Formula  Symmetry  Case  observed  Method  Cell volume per atom [Å³ per atom]
HgZn3Te2S2  Cm  -  -  HSE06  25.7
LaAg2Si2  Fmmm  -  LaAg2Si2 (I4/mmm): volume = 19.63 Å³/atom (diffraction)  r2SCAN+SOC  19.8
Ti2ZnSn  I-4m2, tetragonal  -  -  HSE06  17.4
MgYCuZn  F-43m, cubic  -  -  PET-MAD-S 1.6 (machine-learned potential)  18.9
BeZn4S3Te2  R3m  -  -  r²SCAN  22.0
AgSc2AsSe2  I-4m2  -  -  PBE0  28.0
hafnium indium carbide MAX phase  -  -  -  MS0  17.3
Ba4CaTe5  I4/mmm  -  -  r²SCAN  42.0
Mg2PtAl  P63/mmc, hexagonal  -  -  HSE06  17.7
KSnS3  P-1, triclinic  (001) in-plane biaxial strain of -4.5%  -  r²SCAN  26.7
BiSbSe2Te  P21/m, monoclinic  external pressure of 1 GPa  -  PBEsol+D3(BJ)  27.2
Pd2AgAl  P4/mmm, tetragonal  -  -  HSE03  15.2
Cu4Pt  C2/m, monoclinic  -  -  SevenNet-l3i5 (machine-learned potential)  12.6
wurtzite cadmium(II) selenide  P63mc, hexagonal  uniaxial strain ε = -1.5% along [11-20]  unstrained CdSe (P63mc): volume = 28.05 Å³/atom (diffraction)  PBEsol  28.0
ordered YGa0.5Al0.5N2  P3m1, trigonal  -  -  r²SCAN  14.4
Sr2MgZnN  P4/mmm, tetragonal  -  -  rev-vdW-DF2  23.8
RbI2  I4/mmm  -  -  PBEsol  47.6
Pd2Cu2Zn  I4/mmm  -  -  optB88-vdW  13.6
Cu2Al3  P-3m1, trigonal  -  -  MACE-MPA-0 (machine-learned potential)  14.8
RbMoSeO6  P312, trigonal  uniaxial strain ε = +2% along [11-20]  -  PBEsol  15.9
CaLaNiCu  Amm2, orthorhombic  -  -  r2SCAN+rVV10  22.8
KGeO6I  P312  +1.2% uniaxial strain along [1-100]  -  HSE06  14.9
beryllium monoxide  P42/mnm, tetragonal  -  volume = 6.97 Å³/atom (diffraction)  PBEsol  7.1
KLi2SbSe3S  Cm, monoclinic  -  -  PET-MAD-S 1.6 (machine-learned potential)  26.6